First-principles data

## Co2Pd2Cu3 [Imm2], +1% uniaxial strain along [100]
PBEsol+DMFT results
largest screened d-shell local moment in the paramagnetic phase: 1.717 μ_B
largest instantaneous d-electron local moment: 1.891 μ_B

## C32H34N2O2S2 [P-1], P = 4.5 GPa
mTASK results
remark: doubtful
hole eff. mass (directional harmonic avg.): 6.567 m₀

## Ti2N2BrI [Pmm2], on the lattice of Hf2N2BrI
PET-OMAD-S+D3(BJ) (machine-learned potential) results
G_VRH: 23.64 GPa
aggregate Young's modulus Y (VRH): 53.68 GPa
VRH Poisson's ratio: 0.136

## Ni4Co4Si3Ge [Pm]
hybrid DFT (HSE06) results
computed bandgap: 0.00 eV

## CsScH2P2O8 [P21/c], +1.5% uniaxial strain along [100]
DFT (PBEsol) results
remark: without LO-TO splitting
highest Γ-point phonon frequency: 3369 cm⁻¹

## intermetallic TaW7 [Cmmm]
hybrid DFT (HSE06) results
electronic DOS in a window of about ±0.2 eV centered on the Fermi energy: 0.281 states/eV per atom
energy per atom referenced to the Immm structure: 0.55 meV/atom

## intermetallic Pd20AgAu3 [I4/mmm]
DFT (r2SCAN) results
electronic DOS in a window of about ±0.4 eV centered on the Fermi energy: 1.384 states/eV per atom

## ordered Sn0.25Ge0.75Se0.5Te0.5 [R3m], -1.5% axial strain in the [1-100] direction
r²SCAN+rVV10 results
electron effective mass: 0.25 m₀

## C14H12Br4 [P-1]
DFT-LDA results
electron effective mass: 1.17 m₀

## strontium ruthenium oxide (SrRuO3) [Imma], under biaxial strain of +2% in the (010) plane
vdW-DF-C09 results
net spin moment: 0.36 Bohr magnetons per atom
experiment: unstrained SrRuO3 (GdFeO3-type orthorhombic perovskite, Pnma): saturation moment per atom 0.32 μB (approximate)

## intermetallic Co3Mn [P-6m2]
r²SCAN+rVV10 results
net spin moment: 2.19 Bohr magnetons per atom
experiment: Co0.75Mn0.25 (alloy, Fm-3m): saturation moment per atom 0.5 μB (magnetisation)

## La5Nb2O12 [C2/m], +0.75% uniaxial strain along [100]
optPBE-vdW results
electronic DOS in a window of about ±0.4 eV centered on the Fermi energy: 0.111 states/eV per atom

## Cs2SnBr4I2 [I4/mmm], with the lattice vectors of Cs2SnCl4I2
DFT (r2SCAN) results
G_VRH: 6.85 GPa
aggregate Young's modulus Y (VRH): 18.44 GPa
C11: 27.19 GPa
C12: 12.83 GPa
C13: 19.15 GPa

## B3 BeTe, +1.2% axial strain in the [110] direction
DFT (r2SCAN) results
computed bandgap: 2.30 eV
experiment: unstrained BeTe (F-43m): band gap 2.8 eV

## orthorhombic BeSiN2 [Pna21], under biaxial strain of -0.75% in the (001) plane
DFT (r2SCAN) results
hole eff. mass (directional harmonic avg.): 0.825 m₀
strain energy per atom: 1.980 meV/atom
average in-plane normal stress (+ tensile, − compressive): -4.701 GPa

## Sc2CdGeO5 [P3m1]
r²SCAN+rVV10 results
mass density: 5.104 g/cm³
mean NN distance: 2.193 Å
lattice parameter along the a axis: 3.252 Å
lattice parameter c: 12.61 Å
average of the 6 shortest interatomic distances from the Cd site: 2.345 Å

## intermetallic La2Cu6Ga [P-3m1]
DFT (PBEsol) results
E_form: -0.17 eV per atom

## Sr2VGeO6 [Fm-3m], [001]–[110] shear strain: +2.25%
hybrid DFT (HSE06) results
largest atomic spin magnetic moment: 0.957 μ_B

## WMo2Se4Te2 [P3m1]
PBEsol+DMFT results
largest screened d-shell local moment in the paramagnetic phase: 0.000 μ_B
largest instantaneous d-electron local moment: 1.771 μ_B

## intermetallic SrIrRu [Imma]
AM05 results
remark: doubtful: it includes the strain energy of another functional's geometry
E_form: 0.16 eV per atom

## L10 AuCu [P4/mmm], -1.5% biaxial strain in the (100) plane
hybrid DFT (HSE06) results
computed bandgap: 0.00 eV

## Li2CsAsI6 [R-3]
DFT (PBEsol) results
mass density: 3.974 g/cm³
mean NN distance: 2.967 Å
lattice parameter along the a axis: 7.234 Å
lattice parameter c: 27.19 Å
average of the 6 shortest interatomic distances from the Cs site: 3.812 Å

## intermetallic EuPtAl2 [Cmcm]
PET-OMat-S (machine-learned potential) results
E_form: -0.88 eV per atom

## silver aluminum gallium sulfide (Ag3AlGa2S6) [P31m], P31m ordering, 33% unlike pairs
hybrid DFT (HSE06) results
mass density: 5.042 g/cm³
mean NN distance: 2.429 Å
lattice parameter along the a axis: 6.155 Å
lattice parameter c: 13.70 Å

## tin aluminum tantalum oxide (Sn2AlTaO6) [R-3]
mBEEF results
computed bandgap: 2.13 eV

## intermetallic Nb2PtPd3 [Pmm2]
OFR2 results
electronic DOS in a window of about ±0.2 eV centered on the Fermi energy: 0.627 states/eV per atom

## TiTa [Pmmn]
EAM (force field) results
average volume per atom: 17.9 Å3/atom

## intermetallic Pt4Ni [I4/mmm]
DFT (r2SCAN) results
average volume per atom: 14.5 Å3/atom

## intermetallic MoCo4Al5 [P4/mmm]
PET-OMat-S (machine-learned potential) results
remark: without LO-TO splitting
highest Γ-point phonon frequency: 396 cm⁻¹

## Zr3Bi2P [Cmcm]
DFT (PBEsol) results
minimum optical phonon frequency ω_min at the Γ point (imaginary modes negative): 42.80 cm⁻¹

## barium zirconium lead oxide (BaZrPbO5) [C2/c], under biaxial strain of -0.5% in the (100) plane
DFT (PBEsol) results
average volume per atom: 16.4 Å3/atom

## ordered GeS0.2Se0.4Te0.4 [R-3m], P = 4 GPa
DFT (r2SCAN) results
lattice parameter along the a axis: 3.970 Å
lattice parameter c: 48.31 Å
mass density: 6.108 g/cm³
mean NN distance: 2.783 Å
min. Ge–1NN distance: 2.697 Å
longest Ge bond length in the first coordination shell: 2.892 Å